Computed values

rutile titanium dioxide, [001] axis strained uniaxially by +1%
functional: rSCAN
calculated VBM–CBM gap: 2.2 eV
experiment: unstrained TiO2 (rutile, P42/mnm): band gap 3.0 eV (bulk)

intermetallic Eu8CoAl3 (P63mc)
functional: PBE+U
total magnetic moment per atom: 4.9 μB per atom

Ta2NbN3 (tantalum niobium nitride) (P-3m1)
functional: DFT (r2SCAN)
remark: doubtful: it includes the strain energy of another functional's geometry
energy relative to the P63/mmc ordering: 0.090 meV/atom

KHgAs (potassium mercury arsenide) (P63/mmc)
functional: WC
remark: doubtful: it includes the strain energy of another functional's geometry
ΔHf: -0.4 eV per atom

Sc2SiGeO7 (Cm)
functional: DFT (PBEsol)
average of the 6 shortest interatomic distances from the Sc site: 2.120 Å

PbSi5 (P3m1)
functional: DFT (r2SCAN)
calculated VBM–CBM gap: 0.0 eV

c-sodium tetraselenophosphate
functional: PET-OMat-S (machine-learned potential)
atomic volume: 25 Å³ per atom

TiSnS4 (titanium tin sulfide) (P-3m1)
functional: SevenNet-0+D3(BJ) (machine-learned potential)
atomic volume: 20 Å³ per atom

Ba2ZrRuO6 (barium zirconium ruthenium oxide) (P4/mmm)
functional: SevenNet-0 (machine-learned potential)
remark: not the ground state
Hill-averaged shear modulus GH: 72.97 GPa
Young's modulus (Voigt–Reuss–Hill average): 188.2 GPa
elastic stiffness c11: 255.0 GPa
elastic stiffness c12: 94.19 GPa
elastic stiffness c13: 96.83 GPa
elastic stiffness c33: 256.8 GPa

LaScBi2O6 (lanthanum scandium bismuth oxide) (R3)
functional: DFT (PBE)
conduction-band effective mass: 0.96 m0

PbSnSSe (P4/mmm), -1% uniaxial strain along [110]
functional: DFT (PBE)
atomic volume: 27 Å³ per atom

SnGe2SiO8 (C2/m), +0.5% (001) biaxial strain
functional: DFT (PBEsol)
direction-averaged hole mass mh (harmonic mean): 1.366 m0
strain-induced change in total energy: 0.504 meV/atom
half-trace of the in-plane stress tensor (compression negative): 1.938 GPa

simple cubic antimony
functional: PBE+D3(BJ)
mean Fermi speed: 15.77 10⁵ m/s

ScIn2AlO6 (scandium indium aluminum oxide) (R3)
functional: DFT (PBE)
remark: doubtful
direction-averaged hole mass mh (harmonic mean): 2.537 m0

In2Ga2P3As (R3m), +3% (0001) biaxial strain
functional: DFT (PBEsol)
lattice parameter a: 4.153 Å
c lattice constant: 39.19 Å
mass per unit volume: 4.571 g cm⁻³
mean nearest-neighbour distance: 2.458 Å
minimum first-shell coordination distance d_min of As: 2.443 Å
maximum distance from As to its first-shell neighbors: 2.586 Å

Ge3TiO8 (P2/m), in the unit cell of Ge3HfO8
functional: GW (G₀W₀@PBE)
calculated VBM–CBM gap: 2.7 eV

CsCl-type MgPd
functional: DFT (PBE)
atomic volume: 16 Å³ per atom
experiment: volume 15.19 Å³/atom (diffraction)

intermetallic Ni2Cu3 (C2/m), -1% (001) biaxial strain
functional: DFT (PBE)
maximum distance from Cu to its first-shell neighbors: 2.575 Å
ε⊥ (normal to the (001) plane): 1.082 %

Ge2SSe (Pmn21), -0.8% (010) biaxial strain
functional: rev-vdW-DF2
atomic volume: 22 Å³ per atom

WZrSe4 (tungsten zirconium selenide) (P-6m2)
functional: optB88-vdW
lowest optical phonon frequency at Γ (imaginary shown as negative): 18.19 1/cm

Sr2BiNbO6 (strontium bismuth niobium oxide) (Pmm2), pressure: 4 GPa
functional: DFT (PBEsol)
lattice parameter a: 3.960 Å
b-axis lattice constant: 7.665 Å
c lattice constant: 5.163 Å
mass per unit volume: 6.073 g cm⁻³
mean nearest-neighbour distance: 2.074 Å
minimum first-shell coordination distance d_min of Sr: 2.366 Å

SrTaNO2 (C2/m)
functional: r2SCAN+SOC
elastic Debye temperature θD: 523.2 K

TiTaN2 (titanium tantalum nitride) (P-6m2)
functional: MACE-MPA-0 (machine-learned potential)
bulk modulus B0: 287 GPa

Sr2RuSnO6 (strontium ruthenium tin oxide) (I4/m), [110] axis strained uniaxially by +3%
functional: DFT (PBE)
total magnetic moment per atom: 0.2 μB per atom